DFT results

In the lab, undoped BaZnBO3F (P-6) shows an optical gap of 5.56 eV (UV cut-off). With HSE06@PBE, we obtain for a neutral fluorine-site vacancy (VF) in BaZnBO<sub>3</sub>F (P-6, No. 174) (28-atom cell) a computed widest gap near the Fermi level of 2.729 eV, a computed gap between filled and empty levels of 1.161 eV, a net spin moment of the cell of 1 μB and a largest spin moment on one atom of 0.102 μB.

Calculations on a two-dimensional crystal of Bi<sub>3</sub>SbTe<sub>6</sub> (Pm, No. 6) (2 layers) with PBE+D3(BJ) (remark: doubtful) yield an electron affinity of 4.41 eV.

As measured, InP (F-43m) has a band gap of 1.42 eV (zincblende, direct). With PBE0@PBE, we obtain for ZB InP a computed band gap of 1.69 eV.

Calculations on the (11-20) surface of 2H-CuInO<sub>2</sub> (P6<sub>3</sub>/mmc, No. 194) (6.7 Å film) with LDA+U yield an electron affinity of 4.90 eV.

Calculations on a neutral neon interstitial (Ne<sub>i</sub>) in Cd<sub>3</sub>S<sub>2</sub>Se (P3m1, No. 156) (54-atom cell) with r²SCAN yield a largest shift of a host atom of 0.096 Å.

With LDA, we obtain for a neutral Ga vacancy (site 2 of 2) in In3GaSe4 (P3m1) (48-atom cell) (remark: doubtful) a net spin moment of the cell of 0.002 μB and a largest spin moment on one atom of 0.000 μB.

Calculations on a neutral phosphorus-on-indium antisite (PIn) in Pt<sub>10</sub>In<sub>2</sub>AsP (Pmmm, No. 47) (28-atom cell, from the pure elements) with PET-OMat-S (machine-learned potential) yield a defect formation energy of 1.83 eV.

Calculations on a sheet of WMo2S6 (Cm) (2 layers) with CHGNet 0.3.0+D3(BJ) (machine-learned potential) yield a cleavage energy of 0.49 J/m2.

Calculations on SnGeSb<sub>4</sub>Te<sub>8</sub> (C2/m, No. 12) with rev-vdW-DF2 (remark: doubtful: the gap is so narrow that the bands may be crossed or inverted) yield a computed smallest direct gap of 0.119 eV.

Calculations on the (11-20) surface of R8 Si (R-3) (7.1 Å film, hydrogen-capped) with PBE yield a distance between the film's outermost nuclei other than H of 6.705 Å and a shortest distance between two atoms other than H of 2.322 Å.

Calculations on Ca2Si2As2PBr3 (Cm) with TPSS yield a computed band gap of 0.00 eV.

With PBE, we obtain for a neutral O vacancy (next to 3 Al and 1 Cu) in AuCuAl2O4 (P-6m2) (32-atom cell, from the pure elements) a defect formation energy of 5.33 eV.